With PBEsol, we obtain for Rb4ZrSe4 (P-43m) a volume of 36.9 Å³/atom.
With SevenNet-l3i5 (machine-learned potential), we obtain for bcc tantalum a volume of 18.3 Å³/atom. When it is measured, the volume is 18.06 Å³/atom (diffraction).
With PBEsol, we obtain for ordered InP₀.₆As₀.₄ (R3m) a volume of 26.5 Å³/atom.
With PBEsol, we obtain for ZnGa2Se4 (Ama2) (+1% biaxial strain in the (001) plane) a volume of 23.8 Å³/atom.
Calculations on B8 barium oxide (-0.8% axial strain in the [11̄00] direction) with SevenNet-l3i5+D3(BJ) (machine-learned potential) yield a volume of 20.9 Å³/atom.
Calculations on ZrHfSiO₆ (P2) (at a pressure of 1.5 GPa) with PET-MAD-S 1.6 (machine-learned potential) yield a volume of 20.3 Å³/atom.
With r2SCAN, we obtain for CsCl-type NbRu a volume of 15.8 Å³/atom. Experimentally, NbRu (Pm-3m) has a volume of 16.14 Å³/atom (diffraction).
With PBEsol, we obtain for Li2Mg2CO (R3m) a volume of 11.3 Å³/atom.